First-principles data

With GGA-PBE, we obtain for ThCr2Si2-type As2BaNi2 (pressurized to 6 GPa) a change in volume of -7.856 %.
Calculations on tetragonal GeTeZr (space group No. 129) with PBE+SOC yield a computed band gap of 0.00 eV. As measured, it has a band gap of 0 eV (tetragonal ZrSiS-type (PbFCl-type), metallic, no gap).
With PET-OMAD-S+D3(BJ) (machine-learned potential), we obtain for tetragonal stannic sulfide (space group No. 122) a shear modulus (Hill average) of 13.92 GPa, a Young's modulus (Hill average) of 35.04 GPa and an energy relative to the Fd-3m structure of 152.9 meV/atom.
With Stillinger-Weber (force field), we obtain for Cd3Zn2S5 (space group R3m) (+2% uniaxial strain along [11-20], other dimensions held) an energy relative to the unstrained cell of 3.614 meV/atom and a uniaxial stress, positive in tension of 2.575 GPa.
With revPBE, we obtain for IrPtSi2 (space group P21/m) (+2% biaxial strain in the (010) plane) a computed band gap of 0.00 eV.
Calculations on triclinic ClPSi (space group No. 1) (+1.6% [001] uniaxial strain, lateral dimensions fixed) with HSE06@PBE yield a computed smallest direct gap of 1.476 eV.
With LDA, we obtain for a two-dimensional (2D) nanosheet of ordered GaTe0.5Se0.5 (uniaxial ε = +4.5% along the shortest lattice translation) an energy relative to the unstrained cell of 12.28 meV/atom and a uniaxial stress, positive in tension of 2.523 N/m.
Calculations on stannite Cu2GeTe4Zn ((001) in-plane biaxial strain of +2.4%, no out-of-plane cell relaxation) with PBE+D3(BJ) (remark: doubtful) yield a density of states within about 0.2 eV of the Fermi level of 0.136 states/eV per atom.